Calculations on BaMgZn (P4/nmm) (at the lattice parameters of BaMgAu) with r2SCAN+rVV10 (remark: doubtful: the average over energy may be far from the value at the Fermi level itself, and can even change the other way) yield a density of states within about 0.2 eV of the Fermi level of 0.707 states/eV per atom.
Calculations on Ti4SnS5Se5 (P3m1) with rVV10 yield an elastic constant C33 of 39.44 GPa, an elastic constant C44 of 9.90 GPa and a Poisson's ratio (Hill average) of 0.262.
Calculations on Cu2HgGeS2Te2 (Fmm2) ((010)-plane biaxial strain: +1.6%) with DFT (PBEsol) yield a density of states within about 0.2 eV of the Fermi level of 0.143 states/eV per atom, an energy relative to the unstrained cell of 4.165 meV/atom and a mean in-plane stress, positive in tension of 1.711 GPa.
With r2SCAN meta-GGA, we obtain for rock-salt CaO (Fm-3m) (at 8 GPa) a static dielectric constant of 12.1. In the lab, CaO (Fm-3m) at ambient pressure shows a static permittivity of 11.8 (283 K, dielectric measurement at 2 MHz).
With WC, we obtain for MgVRu2 (P4/mmm) a calculated band gap of 0.00 eV.
Calculations on GdPt5Al2 (I4/mmm) with HSE06 hybrid DFT yield a magnetic moment of 0.89 μB per atom.
With r2SCAN meta-GGA, we obtain for Al3B2As5 (Imm2) (remark: without LO-TO splitting) a highest zone-center phonon of 595 cm⁻¹.
Calculations on Na4OBrI (I4mm) with DFT (PBEsol) yield an elastic constant C33 of 40.51 GPa, an elastic constant C44 of 8.93 GPa, a Poisson's ratio (Hill average) of 0.271, a longitudinal speed of sound in a polycrystal of 3.561 km/s, a transverse speed of sound in a polycrystal of 1.997 km/s and an elastic Debye temperature of 233.1 K.